First-principles data

VOF (Pca2_1) by r²SCAN+rVV10 => maximum atomic magnetic moment μ_max 1.53 μ_B, spontaneous magnetization 0.73 T, energy change from FM to the most stable non-FM ordering 4 meV per magnetic atom
GdCo2S (P4mm) by r2SCAN meta-GGA => maximum atomic magnetic moment μ_max 7.15 μ_B, spontaneous magnetization 0.79 T, Fermi-level spin polarization magnitude 10 %
CsMn4Cl9 (I4_1/a) by r²SCAN+U+rVV10 => maximum atomic magnetic moment μ_max 4.44 μ_B, spontaneous magnetization 0.00 T, energy change from FM to the most stable non-FM ordering -7 meV per magnetic atom
FeHfF6 (P-1) by r²SCAN+U => maximum atomic magnetic moment μ_max 3.49 μ_B, spontaneous magnetization 0.00 T, energy change from FM to the most stable non-FM ordering -1 meV per magnetic atom
Rb2PaWO6 (I4/mmm) by r²SCAN+U => maximum atomic magnetic moment μ_max 0.41 μ_B, spontaneous magnetization 0.00 T, energy change from FM to the most stable non-FM ordering -24 meV per magnetic atom
L21 Fe2MnAl by GGA-PBE => maximum atomic magnetic moment μ_max 2.19 μ_B, spontaneous magnetization 0.00 T, energy change from FM to the most stable non-FM ordering -42 meV per magnetic atom; vs measured: saturation moment per atom = 0.395 μB (L2_1)
GdCrRu4Si3 (P4/nmm) by r2SCAN meta-GGA => maximum atomic magnetic moment μ_max 7.07 μ_B, spontaneous magnetization 0.00 T, Fermi-level spin polarization magnitude 0.0 %, energy change from FM to the most stable non-FM ordering -26 meV per magnetic atom
LaEu3Rh2Si6 (P6/mmm) by r2SCAN meta-GGA => maximum atomic magnetic moment μ_max 6.69 μ_B, spontaneous magnetization 0.00 T, Fermi-level spin polarization magnitude 0.0 %, energy change from FM to the most stable non-FM ordering -2 meV per magnetic atom
Gd2CrO4 (Cmce) by r²SCAN+U => maximum atomic magnetic moment μ_max 6.84 μ_B, spontaneous magnetization 0.00 T, energy change from FM to the most stable non-FM ordering -29 meV per magnetic atom
ScNbSe4 (P2/m) by r2SCAN meta-GGA (remark: the magnetic order is undecided) => maximum atomic magnetic moment μ_max 0.05 μ_B, spontaneous magnetization 0.00 T, Fermi-level spin polarization magnitude 11 %, energy change from FM to the most stable non-FM ordering 0.0 meV per magnetic atom
NaAuSb (P6_3/mmc) by r2SCAN meta-GGA => maximum atomic magnetic moment μ_max 0.16 μ_B, spontaneous magnetization 0.07 T, Fermi-level spin polarization magnitude 39 %, energy change from FM to the most stable non-FM ordering 10 meV per magnetic atom
CsCoO2 (Cmcm) by r²SCAN+rVV10 => maximum atomic magnetic moment μ_max 1.56 μ_B, spontaneous magnetization 0.00 T, energy change from FM to the most stable non-FM ordering -117 meV per magnetic atom; vs measured: CsCoO2 (Cmce): ordered moment = 2.628 μB (for Co, 300 K, neutron powder diffraction)
K2CrF6 (I4/mmm) by r²SCAN+rVV10 (remark: the magnetic order is undecided) => maximum atomic magnetic moment μ_max 1.59 μ_B, spontaneous magnetization 0.00 T, energy change from FM to the most stable non-FM ordering 0.0 meV per magnetic atom
Fe2BO4 (Fd-3m) by r²SCAN+U => maximum atomic magnetic moment μ_max 3.77 μ_B, spontaneous magnetization 1.74 T, Fermi-level spin polarization magnitude 100 %, energy change from FM to the most stable non-FM ordering 22 meV per magnetic atom
KVMnH7 (C2/m) by GGA-PBE => maximum atomic magnetic moment μ_max 0.90 μ_B, spontaneous magnetization 0.13 T, Fermi-level spin polarization magnitude 87 %, energy change from FM to the most stable non-FM ordering -0.1 meV per magnetic atom
ZnMnF5 (C2/c) by r²SCAN+U => maximum atomic magnetic moment μ_max 3.28 μ_B, spontaneous magnetization 0.00 T, energy change from FM to the most stable non-FM ordering -13 meV per magnetic atom